DFT results

r²SCAN+D3(BJ) run on ZrAs2O6F2 in P-3m1 finished: mean electron mass = 0.66 m_e
MACE-MPA-0 (machine-learned potential) run on tantalum sulfide (Ta₂S₅) in C2/m, monoclinic finished: volume = 30.5 Å³/atom
DFT-PBEsol run on Zn-Zr-Sn compound ZnZr₂Sn in I4/mmm, tetragonal finished: bulk modulus = 111 GPa
DFT-HSE06 run on Ag-Cu-Ni compound Ag₈CuNi in Cmmm, orthorhombic, -3% biaxial strain in the (001) plane finished: density of states within about 0.2 eV of the Fermi level = 0.256 states/eV per atom, mean in-plane stress, positive in tension = -3.770 GPa
DFT-PBEsol run on In₆P₂As₃Sb in P4̄m2, tetragonal (remark: without LO-TO splitting) finished: top optical phonon = 303 cm-1
MACE-MPA-0 (machine-learned potential) run on platinum silicide (Pt₃Si) in Pm3̄m, cubic finished: lowest optical phonon at the zone centre (negative if imaginary) = -113.7 cm⁻¹
PET-OMat-S (machine-learned potential) run on Fe3Co4Ge in P4/mmm, at 8 GPa finished: volume = 11.1 Å³/atom
PET-MAD-S 1.6 (machine-learned potential) run on Ca4Cd2SbAsBi2 in Cm finished: volume = 29.2 Å³/atom
DFT-HSE06 run on In-Ni-Bi compound InNiBi in F4̄3m, cubic finished: density of states within about 0.2 eV of the Fermi level = 0.323 states/eV per atom, mean Fermi velocity = 9.913 10⁵ m/s
DFT-HSE06 run on ZnIn4P4S in R3m finished: lowest optical phonon at the zone centre (negative if imaginary) = 40.09 cm⁻¹
DFT-HSE06 run on SrCa2AgN in P4/mmm finished: calculated band gap = 0.00 eV
PET-OMAD-S (machine-learned potential) run on gallium monoarsenide in P6₃/mmc, hexagonal finished: elastic constant C44 = 9.74 GPa, Poisson's ratio (Hill average) = 0.428, longitudinal speed of sound in a polycrystal = 3.797 km/s, transverse speed of sound in a polycrystal = 1.347 km/s, elastic Debye temperature = 170.8 K; vs experiment: GaAs (F-43m): Poisson's ratio = 0.25, longitudinal speed of sound = 5.24 km/s, transverse speed of sound = 3.35 km/s (single crystal, 300 K, piezoelectrically active shear mode), Debye temperature = 345 K (calorimetric, low-temperature T^3 limit of the heat capacity)
DFT-r2SCAN run on La6Cu2SiGeSe14 in P3, -3.6% uniaxial strain along [1-100] (remark: without LO-TO splitting) finished: top optical phonon = 429 cm-1
DFT-PBEsol run on W-Pt compound WPt₂ in Immm, orthorhombic, -0.75% uniaxial strain along [100] (remark: without LO-TO splitting) finished: top optical phonon = 190 cm-1
DFT (LDA) run on Ni-Au-Al compound Ni₂AuAl in P4/mmm, tetragonal finished: volume = 12.3 Å³/atom
r²SCANh run on rubidium sodium copper oxide (RbNa₂CuO₂) in I4mm, tetragonal, on the lattice of KNa2CuO2 finished: calculated band gap = 3.02 eV
PET-OMAD-S (machine-learned potential) run on magnesium gallium nitride (Mg₆Ga₂N) in Fm3̄m, cubic finished: shear modulus (Hill average) = 31.50 GPa, Young's modulus (Hill average) = 79.27 GPa, elastic constant C11 = 85.68 GPa, elastic constant C12 = 39.06 GPa, elastic constant C44 = 38.55 GPa, Poisson's ratio (Hill average) = 0.258
DFT-r2SCAN run on chalcopyrite cadmium tin diarsenide, +2% uniaxial strain along [110] finished: volume = 28.6 Å³/atom
DFT-HSE06 run on magnesium gold nitride (Mg₃AuN) in Pm3̄m, cubic finished: calculated band gap = 0.00 eV
PBEsol on HSE06 bands + SOC run on ordered Ga₀.₅Al₀.₅P in P4̄m2, tetragonal, +4.5% shear strain between [100] and [001] finished: electron mobility at 300 K (mean over directions) = 299.6 cm²/(V s), hole mobility at 300 K (mean over directions) = 279.9 cm²/(V s)
vdW-DF3-opt1 run on wurtzite AlAs in P63mc finished: volume = 23.0 Å³/atom; vs experiment: AlAs (F-43m): volume = 22.67 Å³/atom (diffraction)
DFT-HSE06 run on aluminum tungsten oxide (Al₂WO₆) in P3̄1m, trigonal, at 2.5 GPa finished: calculated band gap = 3.83 eV
OFR2 run on In2Ga3Sb5 in R3m finished: density of states within about 0.2 eV of the Fermi level = 0.033 states/eV per atom
r²SCAN+SOC run on cobalt palladium platinum nitride (CoPdPt₂N) in P4/mmm, tetragonal, on the lattice of CoPdNi2N finished: density of states within about 0.2 eV of the Fermi level = 0.696 states/eV per atom, largest spin moment on one atom = 1.735 μB, largest orbital moment on one atom, in size = 0.057 μB